Calculated properties

1. Ca4Ti3SnSi4O20 (space group P-1): Boltzmann equation in r2SCAN proportion of κL due to wave-like phonon tunnelling at 300 K (Boltzmann equation, r2SCAN) 35.98 %, max/min LTC anisotropy at 300 K (DFT-r2SCAN + BTE) 1.37, minimum over directions of the lattice thermal conductivity κl at 300 K from r2SCAN Boltzmann transport 1.94 W m-1 K-1, average phonon linewidth-to-frequency ratio at 300 K from the Boltzmann transport equation with r2SCAN 4.16 %, orientationally averaged κ_lat at 300 K from r2SCAN 2.35 W m-1 K-1
2. NaAlP2S6 (space group Fdd2): r2SCAN+rVV10 net magnetic moment μ 0.00 μ_B/atom
3. thorium sesquiselenide (Th2Se3) (space group R-3m): r2SCAN+rVV10 net transport spin polarization along the majority-spin direction 0.00 %, rms electron velocity at the Fermi level 4.28 10⁵ m/s, minimum plasma frequency over all directions 0.54 eV, ρ × λ 31.3 10⁻¹⁶ Ω m², resistivity–mean free path product along the most favorable axis 21.3 10⁻¹⁶ Ω m², resistivity–mean free path product along the least favorable axis 484.3 10⁻¹⁶ Ω m²
4. hexagonal germania: r2SCAN+rVV10 volume per atom 13.2 Å^3/atom; vs measured: volume = 13.54 Å³/atom (298 K, diffraction)
5. Ti4Ir3 (space group P-1), (021) face: r2SCAN E_vac − EF 4.35 eV
6. AgZn2InPo4 (space group I-42m): r2SCAN (remark: without scattering by electrons) lattice contribution to the thermal conductivity along a at 300 K (Boltzmann transport, r2SCAN functional) 2.06 W m-1 K-1, κ_lat,b (300 K, BTE, r2SCAN) 2.06 W m-1 K-1, r2SCAN BTE lattice thermal conductivity along c at 300 K 1.76 W m-1 K-1, mean κ_lat at 300 K with no phonon–isotope scattering (r2SCAN phonon BTE) 1.97 W m-1 K-1, lattice thermal conductivity along the most conductive direction at 300 K (BTE, r2SCAN) 2.06 W m-1 K-1
7. Fe5Ga3 (space group Cmmm): r2SCAN largest atomic magnetic moment 2.78 μB, magnetization 1.50 T, abs(P(EF)) 12 %, magnetic energy difference ΔE = E_other − EFM (lowest-energy other order) 74 meV per magnetic atom
8. Y2Bi2O (space group C2/m), (201) face: r2SCAN+rVV10 E_vac − EF 4.15 eV